VW$_2$N$_3$ (Immm, orthorhombic); PBE (remark: not the ground state); net magnetization 0.28 μB/atom
Cu$_7$Ni (Cmmm, orthorhombic); PET-OMat-S (machine-learned potential); formation energy from the elements 0.00 eV/atom
NaAu$_2$ (Fd$\bar{3}$m, cubic), lattice fixed to that of Au$_2$Bi; PET-MAD-S 1.6 (machine-learned potential); B$_0$ 56 GPa
LiNiO2 (C2/m); SCAN (remark: doubtful: it includes the strain energy of another functional's geometry); relative total energy (R$\bar{3}$m phase taken as zero) -18.38 meV/atom
MnBr2 (C2/m); HSE06; calculated bandgap 4.36 eV; vs measured: MnBr2 (P-3m1): band gap 4.4 eV (film, 1 layer, 1.7 K, scanning tunnelling spectroscopy)
BiPb$_2$ (P6/mmm, hexagonal); PBEsol (remark: doubtful); electronic DOS in a window of about ±0.2 eV centered on the Fermi energy 0.667 states/eV per atom; average electron speed at the Fermi level 9.578 10⁵ m/s
TiHfGe$_2$Si$_2$ (C2, monoclinic), under uniaxial strain of -1.6% in the [001] direction; r2SCAN; a-axis lattice constant 5.012 angstrom; unit-cell parameter b 8.622 angstrom; c-axis length 4.993 angstrom; density ρ 7.522 g/cm3; average nearest-neighbor distance 2.603 angstrom; minimum first-shell distance around Ti 2.621 angstrom
Zr$_2$HfN$_3$ (P$\bar{3}$m1, trigonal); PET-MAD-S 1.6 (machine-learned potential); cell volume per atom 12.0 Å^3/atom
beta-K2SO4-type barium orthosilicate, P = 6 GPa; rigid-ion Morse (force field); cell volume per atom 15.3 Å^3/atom; vs measured: Ba2SiO4 (Pnma) at ambient pressure: volume 15.84 Å³/atom (diffraction)
niobium metal; WC+SOC; electronic DOS in a window of about ±0.2 eV centered on the Fermi energy 1.473 states/eV per atom; average electron speed at the Fermi level 5.728 10⁵ m/s
ZnCd$_2$Se$_3$ (P3m1, trigonal); Stillinger-Weber (force field); B$_0$ 58 GPa
CoPtFeMn (P4mm, tetragonal); TPSS; formation energy from the elements -0.14 eV/atom
Sn$_2$Y$_3$Ca$_3$ (Pmmm, orthorhombic), lattice fixed to that of Ca$_3$La$_3$Sn$_2$; rSCAN; electronic DOS in a window of about ±0.2 eV centered on the Fermi energy 1.029 states/eV per atom
ZrHf$_3$N$_2$ (Amm2, orthorhombic), +2.4% [001] uniaxial strain, lateral dimensions fixed; PBEsol; average nearest-neighbor distance 2.231 angstrom; minimum first-shell distance around Hf 2.216 angstrom; longest Hf bond length in the first coordination shell 2.267 angstrom
Al$_{12}$Sb$_3$PAs$_8$ (Cm, monoclinic), +1.5% (001) biaxial strain, out-of-plane dimension fixed; PBE0@PBE; calculated bandgap 2.59 eV
In2GaAlN4 (P2_1); PBE+D4; calculated bandgap 0.83 eV